When SnO2 in P1, no. 1 is calculated with HISS, the theoretical lowest direct band-gap energy E_dir is 5.166 eV. Experiment gives SnO2 (P42/mnm) a band gap of 3.5 eV (approximate).
When ScYN2 in Pmmn (on the lattice of ScInN2) is calculated with DFT-r2SCAN, the theoretical lowest direct band-gap energy E_dir is 0.242 eV.
When MoW3O12 in Pm (+1.6% biaxial strain in the (001) plane) is calculated with DFT-HSE06, the theoretical lowest direct band-gap energy E_dir is 2.178 eV, the energy difference ΔE with respect to the unstrained lattice is 6.351 meV per atom and the average in-plane stress (tensile positive) is 4.509 GPa.
When In2SeS in Pmn21 is calculated with DD-r2SCANH, the theoretical lowest direct band-gap energy E_dir is 2.472 eV.
We ran DD-r2SCANH on SrCa5P3At3 in Cm, no. 8 and found that its theoretical lowest direct band-gap energy E_dir is 3.270 eV.
We ran revTPSS on SrMgAsH in P3m1, no. 156 and found that its theoretical lowest direct band-gap energy E_dir is 2.382 eV.
When Li3Sb in Fm-3m (+3% biaxial strain in the (001) plane, other dimensions held) is calculated with GW (G₀W₀@PBE), the theoretical lowest direct band-gap energy E_dir is 2.828 eV. As measured, Li3Sb (Fm-3m) has a smallest direct gap of 3.1 eV (film, optical).
When w-BN (-2.4% [11-20] uniaxial strain) is calculated with DFT-PBEsol, the theoretical lowest direct band-gap energy E_dir is 8.101 eV. As measured, BN (hexagonal (layered), P63/mmc) has a smallest direct gap of 6.42 eV (film, 300 K, photocurrent excitation spectroscopy).
We ran HISS on chalcopyrite CuAlS2 in I-42d and found that its theoretical lowest direct band-gap energy E_dir is 3.628 eV. In experiments on it, the band gap is 3.49 eV (300 K, optical).
When RbLiCdSe2 in I-4m2, no. 119 (lattice fixed to that of RbLiCdS2) is calculated with M11-L, the theoretical lowest direct band-gap energy E_dir is 2.604 eV.
When Föppl-structure LiO is calculated with DD-PBE0, the theoretical lowest direct band-gap energy E_dir is 5.850 eV. In experiments on LiO (P63/mmc), the optical gap is 3.0 eV (powder, 295 K, UV/Vis diffuse reflectance).
When RbLiCdO2 in C2/m, no. 12 is calculated with vdW-DF-C09, the theoretical lowest direct band-gap energy E_dir is 1.374 eV.